Calculations on KLi2As (R3m) with B3LYP yield a volume per atom of 26.0 Å³/atom. With rSCAN, we obtain for NaLiO (F-43m) a volume per atom of 11.4 Å³/atom. Calculations on Ag$_3$Sn (No. 194) with PET-OMat-S (machine-learned potential) yield a volume per atom of 19.5 Å³/atom. When Ag3Sn (Pmmn) is measured, the volume is 18.49 Å³/atom (diffraction). Calculations on YCu$_5$As (No. 123) with PBEsol yield a volume per atom of 15.6 Å³/atom. With MACE-MPA-0 (machine-learned potential), we obtain for HfTiMnRh (No. 99) a volume per atom of 15.2 Å³/atom. With r²SCAN, we obtain for antifluorite Na$_2$O a volume per atom of 13.8 Å³/atom. When Na2O (Fm-3m) is measured, the volume is 14.25 Å³/atom (diffraction). With optPBE-vdW, we obtain for YKSTe (No. 160) a volume per atom of 31.1 Å³/atom. Calculations on CdMgSSe (No. 156) with r2SCAN+D3(BJ) yield a volume per atom of 25.4 Å³/atom.